cubic Laves phase TmAl2: theory against experiment

Net moment
- calculated, GGA-PBEsol: 0.426 μB/atom
- calculated, rSCAN: 0.513 μB/atom
- lab: 1.56 μB (saturation moment per atom, C15)
- lab: 1.6 μB (saturation moment per atom, cubic, low temperature, magnetization)
- lab: 2.137 μB (saturation moment per atom, 2 K, SQUID magnetometry)
- lab: 1.57 μB (saturation moment per atom, MgCu2 type (C15), 0 K)

Lattice constant a
- calculated, GGA-PBEsol: 7.782 Å
- lab: 7.776 Å
- lab: 7.78 Å (powder)

Density
- calculated, r²SCAN: 6.35 g/cm³
- calculated, GGA-PBEsol: 6.284 g/cm³
- calculated, GGA-PBE: 6.25 g/cm³
- lab: 6.286 g/cm³ (X-ray density)